r²SCANh run on cubic KZnF3 finished: bulk modulus B_0 = 86 GPa; vs measured: bulk modulus 77.6 GPa (from measured elastic constants)
BEEF-vdW run on CsTbCdSe3 in Cmcm (remark: 4f levels left out) finished: calculated minimum vertical gap between the valence and conduction bands = 2.11 eV; vs measured: band gap 2.6 eV (single crystal, (001) face)
rev-vdW-DF2 run on HoRh2 in Fd-3m finished: lattice constant a = 7.464 Å; vs measured: a = 7.426 Å (C15 Cu2Mg type)
HSE06+D3 run on pyrite-type PtSb2 in Pa-3 finished: mean atomic volume = 22 A^3/atom; vs measured: volume 22.28 Å³/atom (diffraction)
BEEF-vdW run on ferroelectric LiTaO3 in R3c finished: lattice constant a = 5.185 Å, lattice parameter c = 13.974 Å; vs measured: a = 5.15, c = 13.77 Å (hexagonal, single crystal)
revPBE+D3 run on C15 HfCo2 finished: magnetization M = 0.3 Bohr magnetons per atom
HSE run on calcite-type FeBO3 in R-3c finished: highest Γ-point phonon frequency including LO-TO splitting = 1394 cm⁻¹
BEEF-vdW run on LiH in Fm-3m finished: single-crystal elastic constant C33 = 77.6 GPa, single-crystal elastic constant C44 = 50.7 GPa, single-crystal elastic constant C66 = 50.7 GPa; vs measured: C44 46.37 GPa (B1, single crystal, 298 K)
optB86b-vdW run on NaBH4 in P42/nmc finished: mean atomic volume = 9 A^3/atom
r²SCANh run on LiSrBO3 in P21/c finished: lattice constant a = 6.476 Å, cell length b = 6.682 Å, lattice parameter c = 7.677 Å, unit cell parameter beta = 122.74 °; vs measured: a = 6.476, b = 6.684 Å (diffraction, on the paper's own axes)
GGA-PBEsol run on tetragonal BiOCl in P4/nmm (remark: the highest polar mode's) finished: zone-center TO phonon frequency = 471 cm⁻¹
LC-ωPBE run on delta-CsSnI3, geometry from r2SCAN plus rVV10 nonlocal correlation finished: calculated minimum vertical gap between the valence and conduction bands = 6.99 eV